## Si2GeSn (R3m)
DFT-r2SCAN results
volume per atom: 24.2 A^3/atom

## ordered Cd$_{0.25}$Zn$_{0.75}$Te (P3m1)
Stillinger-Weber (force field) results
volume per atom: 29.7 A^3/atom

## bcc Na
vdW-DF results
bulk elastic modulus: 9 GPa
experiment: bulk modulus = 6.8 GPa (experimental value quoted from Kittel's table)

## GaAl$_4$P$_7$N$_{12}$ (P3m1)
PET-OMat-S (machine-learned potential) results
volume per atom: 11.3 A^3/atom

## Cd4HgZnS6 (Cm)
GLLB-SC results
orientationally averaged effective hole mass (harmonic average): 0.356 m0

## PbPtMg$_2$ (P6$_3$/mmc)
DFT-PBEsol results
density of states N(E) averaged over approximately E$_F$ ± 0.2 eV: 0.197 states/eV per atom

## rock-salt CrN (Fm$\bar{3}$m)
DFT-PBEsol results
remark: not the ground state
total magnetic moment per atom: 0.98 μB/atom

## WAsI (Pm), under biaxial strain of -1.5% in the (001) plane
r2SCAN+D3(BJ) results
unit-cell parameter a: 6.148 Å
unit-cell edge length b: 3.378 Å
unit cell dimension c: 13.30 Å
theoretical density: 9.278 g/cm³
average nearest-neighbor distance: 2.631 Å
minimum first-shell coordination distance d$_{min}$ of I: 2.709 Å

## Fe$_4$Ru$_4$La$_3$B$_6$ (Fmm2), +3% [010]/[100] shear strain
DFT-PBEsol results
calculated band gap E$_g$: 0.00 eV

## NbVLi$_2$O$_6$ (R3)
PET-OMAD-S (machine-learned potential) results
remark: without LO-TO splitting
maximum zone-center phonon frequency (no LO-TO splitting): 877 1/cm

## CrTeMo$_2$O$_{12}$ (I4mm)
DFT-PBEsol results
remark: doubtful: the gap is so narrow that the bands may be crossed or inverted
calculated band gap E$_g$: 0.07 eV

## Tl$_3$SbBr$_6$ (Fm$\bar{3}$m), under 6 GPa pressure
HSEsol results
calculated band gap E$_g$: 0.00 eV

## Ni$_3$Mn$_3$SbP$_2$ (P$\bar{6}$), under biaxial strain of -1.2% in the (0001) plane
DFT-PBE results
volume per atom: 12.6 A^3/atom

## SiTe3S (Cm), on the lattice of GeTe3S
optB88-vdW results
calculated band gap E$_g$: 0.00 eV

## ordered Hf$_{0.5}$Zr$_{0.5}$N (P$\bar{6}$m2)
PET-OMAD-S (machine-learned potential) results
bulk elastic modulus: 236 GPa

## Pt3TeSSe4, two-dimensional structure, uniaxial ε = +1.6% along the shortest lattice translation
GFN1-xTB (tight binding) results
calculated minimum direct band gap: 0.984 eV

## Al (Fm-3m)
LAK results
volume per atom: 15.8 A^3/atom
experiment: volume = 16.41 Å³/atom (diffraction)

## ZnHgPb$_6$Te$_8$ (P2/m)
DFT-PBE results
theoretical density: 7.539 g/cm³
average nearest-neighbor distance: 2.953 Å
unit-cell parameter a: 8.065 Å
unit-cell edge length b: 4.665 Å
unit cell dimension c: 15.28 Å
angle between the a and c axes of the conventional cell: 104.3 °

## HfN (P6$_3$/mmc)
SevenNet-0 (machine-learned potential) results
θ$_D$^el: 435.4 K
experiment: HfN (Fm-3m): Debye temperature = 421 K (calorimetric)

## MgCu2-type Al$_2$Sc
DFT-PBEsol results
formation enthalpy: -0.49 eV per atom
experiment: formation enthalpy = -141.6 kJ/mol (reaction calorimetry)

## wurtzite AlN
DFT-r2SCAN results
volume per atom: 10.4 A^3/atom
experiment: volume = 10.43 Å³/atom (diffraction)

## Cu$_3$SnO$_4$ (P3m1)
DFT-PBEsol results
calculated band gap E$_g$: 0.00 eV

## SnGe (R3m), +1.6% biaxial strain in the (0001) plane, other dimensions held
GFN1-xTB (tight binding) results
elastic strain energy: 6.055 meV per atom
⟨σ$_∥$⟩ (tension positive): 1.996 GPa

## Hg$_2$Pb$_3$S$_5$ (C2/m)
revTPSS results
remark: doubtful: the gap is so narrow that the bands may be inverted
CBM effective mass: 0.20 m0